First-principles data

Ca2(AsO4)Cl (space group Pbcm) (at 300 K) was studied in r2SCAN meta-GGA, where its frequency below which phonons contribute 50% of κ_L equals 73 cm^-1 and its frequency below which phonons contribute 90% of κ_L equals 251 cm^-1. Within r2SCAN meta-GGA, CsIn3F10 (space group Pmma) is found to have an In–F nearest-neighbor distance of 2.07 Å and a Cs–F nearest-neighbor distance of 2.98 Å. KCu2Se2 (space group I4/mmm) was studied in r2SCAN meta-GGA, where its ρ_a(300 K) equals 33 μΩ cm and its c-axis resistivity at room temperature equals 240 μΩ cm. Within r2SCAN meta-GGA, Li2O2 (space group P-62m) is found to have a V/N of 8 Å3/atom. Experiment gives Li2O2 (P63/mmc) a volume of 8.47 Å³/atom (diffraction). BiInTe (space group Pnma) (300 K) was studied in r2SCAN+rVV10, where its median mean free path (MFP) of heat-conducting phonons equals 50 nm, its median speed of heat-carrying phonons equals 1.2 km/s and its median phonon scattering time for heat-carrying modes equals 38 ps. KAlH4P4O14 (space group P-1) was studied in r2SCAN+rVV10, where its heat of formation equals -2.2 eV atom⁻¹. Within r2SCAN meta-GGA, La5B4N9 (space group Pbcm) is found to have a one-dimensional rms displacement of La atoms at 298 K of 0.071 Å, a one-dimensional rms displacement of B atoms at 298 K of 0.069 Å and a one-dimensional rms displacement of N atoms at 298 K of 0.087 Å. α-Y2Si2O7 was studied in r2SCAN meta-GGA, where its pressure coefficient of the highest-frequency mode equals 3.9 cm-1/GPa, its mode Grüneisen parameter γ(ω_max) equals 0.51, its lowest Grüneisen parameter among modes from 50 cm-1 upward equals -3.2 and its incompressibility equals 135 GPa. Experimentally, Y2Si2O7 (γ, P21/c) has a bulk modulus of 112 GPa (ceramic). Within r2SCAN + SOC, electrons as charge carriers in Cs2CO3 (space group Pnma) is found to have a maximum S²σ/τ at room temperature of 3.2 ×10¹⁰ W/(m K² s), a maximum S²σ/τ at 600 K of 8.8 ×10¹⁰ W/(m K² s) and a maximum S²σ/τ at 900 K of 15 ×10¹⁰ W/(m K² s). Within r2SCAN meta-GGA, Gd2Zr2O7 (space group C2/m) is found to have a Zr–O nearest-neighbor distance of 1.97 Å and a Gd–O nearest-neighbor distance of 2.24 Å. Zn2(SeO3)F2 (space group Pnma) (at 300 K) was studied in r2SCAN meta-GGA, where its frequency at 50% cumulative lattice thermal conductivity for 100 nm grains equals 60 cm^-1 and its frequency at 90% cumulative lattice thermal conductivity for 100 nm grains equals 224 cm^-1. Within r2SCAN meta-GGA, Y2Fe2Si2C (space group C2/m) is found to have a mean force-constant self-term for Y of 137 N/m, a mean force-constant self-term for Fe of 247 N/m, a mean force-constant self-term for Si of 158 N/m and a mean force-constant self-term for C of 243 N/m.